According to r2SCAN+rVV10, a trigonal Na<sub>6</sub>SeS<sub>5</sub>(30-34) slab (P321) has a surface energy of 0.51 J/m². According to DFT (PBEsol), orthorhombic TiRh<sub>3</sub>Ga<sub>2</sub> (Cmmm) has a volume of 13.7 Å³ per atom. According to DFT-LDA, orthorhombic Y<sub>2</sub>PdN (Cmcm) has a bulk modulus of 116 GPa. At the r2SCAN meta-GGA level, rhombohedral Mg<sub>3</sub>MoO<sub>6</sub> (R-3) shows an electron self-trapping energy of 0.70 eV, a depth of the self-trapped electron's level of 1.64 eV and a self-trapping energy of an electron on a metal or metalloid of 0.70 eV. According to r2SCAN+U, rhombohedral FeSbO<sub>3</sub> (R-3) has a largest atomic moment of 4.01 μB, a magnetisation of 0.00 T and a lead of parallel spins over the best other order of -10 meV per magnetic atom. According to the study of a defect in HSE06 (in r2SCAN's lattice), a substitutional Ga impurity at the Mg site in orthorhombic MgScReN<sub>4</sub> (Imma) has a Ga's donor level below the conduction-band bottom, by HSE06 of 0.15 eV, a defect's acceptor level by HSE06, above the valence-band top of 2.65 eV and a defect's deepest level by HSE06, from the nearer band edge of 0.15 eV. According to G0W0@r2SCAN, monoclinic GaAl<sub>3</sub>O<sub>6</sub> (C2/m) has a calculated band gap by G0W0 of 6.96 eV. In experiments on GaAl3O6 (alloy, R-3c), the band gap is 7.88 eV (film, XPS energy-loss onset). At the DFT (PBEsol) level, a neutral Ga vacancy in PtGa (P213) (Ga-rich) shows a formation energy of 2.19 eV. At the r2SCAN meta-GGA level, orthorhombic ReRuOs<sub>2</sub> (Cmcm) shows a bulk modulus of 400 GPa. At the r2SCAN meta-GGA level, monoclinic Cd<sub>2</sub>ScTaO<sub>6</sub> (P2<sub>1</sub>/c) shows a volume of 12.0 Å³ per atom. At the r2SCAN meta-GGA level, trigonal GaIr<sub>2</sub>O<sub>6</sub> (P321) shows a calculated band gap of 0.00 eV. At the r2SCAN+U, scaled to measurement level, monoclinic Mg<sub>5</sub>Cd<sub>3</sub>Hf<sub>4</sub>O<sub>16</sub> (C2) shows an energy of Mn²⁺'s emission from r2SCAN+U of 2.59 eV. At the r2SCAN meta-GGA level, tetragonal Zn<sub>5</sub>Re<sub>2</sub>N<sub>8</sub> (P-4) shows a shear modulus of 55 GPa and a Young's modulus of 142 GPa. At the r2SCAN+rVV10 level, Sn4TeBr6 (R3) shows a formation energy of -0.65 eV per atom. At the r2SCAN+rVV10 level, tetragonal InAl<sub>2</sub>Sb<sub>3</sub> (P-4m2) shows a net magnetic moment of 0.00 μB per atom. At the r2SCAN meta-GGA level, NbCuSi (P4/nmm) (elements: metals) shows an energy of the cheapest swap of two unlike atoms of 2.14 eV. At the r2SCAN+rVV10 level, tetragonal Ta<sub>8</sub>InTe (P4/nmm) shows a formation energy of -0.05 eV per atom. According to r2SCAN meta-GGA, Ti3Si2 (P4/mbm) has a bulk modulus of 153 GPa. According to a search for surface states (r2SCAN), hexagonal Sr<sub>3</sub>(BO<sub>3</sub>)As (P6<sub>3</sub>/mmc) (remark: may differ on a face or cut of like energy) has a calculated reach of empty surface states into the gap of 1.32 eV, a calculated reach of filled surface states into the gap of 0.30 eV and a calculated part of the gap that surface states fill of 1.63 eV. At the r2SCAN meta-GGA level, tetragonal Mg<sub>2</sub>SnSiN<sub>4</sub> (I-42m) shows a formation energy of -0.86 eV per atom. According to r2SCAN meta-GGA, triclinic CrZr<sub>31</sub>O<sub>15</sub>N<sub>33</sub> (P1) (remark: the magnetic order is undecided) has a net magnetic moment of 0.01 μB per atom. According to r2SCAN meta-GGA, a monoclinic AgMg<sub>26</sub>Se<sub>26</sub>At(31-1) slab (Cm) has a surface energy of 0.51 J/m². At the r2SCAN+rVV10 level, Ba8As2Se5 (I4/mmm) shows a formation energy of -1.94 eV per atom. At the r2SCAN meta-GGA level, Hf2ZrC2OF (R3m) shows a net magnetic moment of 0.00 μB per atom. At the HSE06 hybrid DFT level, monoclinic Cs<sub>2</sub>Na<sub>3</sub>WAs<sub>3</sub>Se (P2<sub>1</sub>/c) shows a calculated least direct gap of 1.29 eV and a calculated band gap with spin-orbit coupling of 1.28 eV. According to rev-vdW-DF2, Bi2Se3 (P-3c1) has a barrier to sliding of 0.72 meV/Å² and a barrier to sliding, at the harder gap if there are two of 0.72 meV/Å². According to r2SCAN+rVV10, hexagonal KNb<sub>8</sub>P<sub>4</sub>Se<sub>8</sub> (P-6m2) has a net magnetic moment of 0.00 μB per atom. According to r2SCAN meta-GGA, a beta-lithium metatitanate(101) slab has a surface energy of 0.87 J/m². At the r2SCAN meta-GGA level, Sm2Ge2O7 (Pnma) shows a density of 5.87 g/cm³ and an energy above competing phases of 22 meV/atom. At the r2SCAN+rVV10 level, rhombohedral Cd<sub>7</sub>Te<sub>6</sub>S (R3m) shows a net magnetic moment of 0.00 μB per atom. According to r2SCAN meta-GGA, the (100) surface of K2AgSbO4 (P4/mmm) has a surface energy of 0.65 J/m². According to r2SCAN+U+rVV10, a T′-phase lanthanum cuprate(103) slab has a surface energy of 1.10 J/m².